First-principles data

According to HISS, a neutral Y monovacancy in Rh3Y2Si in R-3m (supercell of 24 atoms) has an electronic density of states near the Fermi level (within about 0.4 eV) of 0.363 states/eV per atom.

At the r2SCAN level, the SnMoTi (110) surface in I4/mmm (film 8.9 angstroms in thickness) shows a surface formation energy of 1.63 J m⁻².

According to HSE06, Zr2Ni7 in C2/m has a theoretical band gap of 0.00 eV.

When Te4O9 (R-3) is measured, a = 9.32, c = 14.486 Å (diffraction). According to r²SCAN+rVV10, Te4O9 in R-3 has a lattice parameter along the a axis of 9.314 Å and a lattice constant c of 14.43 Å.

According to PBEsol, the (100) surface of LaRu2GeN in Cmcm (7.9 Å film) has an electronic density of states near the Fermi level (within about 0.2 eV) of 0.761 states/eV per atom.

According to HSE06, CaBa3Te4 in Cmmm (remark: doubtful) has an effective mass of electrons of 0.38 mₑ.

At the r²SCAN+SOC level, the Ga2In3Te5 (110) surface in I4/mmm (film 6.1 angstroms in thickness) (remark: doubtful: the k-mesh, or the interpolation on it, may be too coarse) shows an electronic density of states near the Fermi level (within about 0.2 eV) of 0.350 states/eV per atom.

According to PBEsol, a neutral Pt monovacancy (site 5 of 5) in Pt8La2P in Cm (33-atom supercell, elemental reference states) has an E_form of 2.11 eV.

At the PBEsol level, a neutral Ge antisite on the Al site in Al3AgLa3Ge2 in P31m (supercell of 27 atoms) shows an electronic density of states near the Fermi level (within about 0.4 eV) of 0.437 states/eV per atom.

According to r2SCAN, TaSiC2 in R3m has an electronic density of states near the Fermi level (within about 0.4 eV) of 0.281 states/eV per atom.

At the rev-vdW-DF2 level, Ni2SnSe3 in P-3m1 (remark: doubtful: it includes the strain energy of another functional's geometry) shows an E_f of -0.34 eV per atom.

According to r2SCAN, the GaFeRuHf (110) surface in F-43m (film 8.6 angstroms in thickness) has a vacuum work function of 4.40 eV.

At the HSE06 level, Hf4CrN4 in I4/m shows an electronic density of states near the Fermi level (within about 0.4 eV) of 0.269 states/eV per atom, a DOS spin polarization near EF of -11.36 % and a max. atomic spin moment ms of 2.554 μB.

According to HSE06, the (11-20) surface of Mg2YAs2 in P-3m1 (10.7 Å film) has an electronic density of states near the Fermi level (within about 0.2 eV) of 0.402 states/eV per atom.

According to LDA, NbZr5Hf2N8 in P2/m has an electronic density of states near the Fermi level (within about 0.4 eV) of 0.318 states/eV per atom.

According to LDA, P on the Ge site (next to 2 Ge and 2 Sn) in SnGe in P-4m2 (1 of 16 replaced) (remark: doubtful) has a substitutional energy of 0.27 eV.